[r2SCAN] HoPt3 (Pm-3m): average volume per atom = 16.9 Å³ per atom; vs experiment: volume = 16.78 Å³/atom (diffraction)
[HSE06] Ba2InMoO6 (R-3m): max abs(m) in Mo atomic spheres = 0.54 μ_B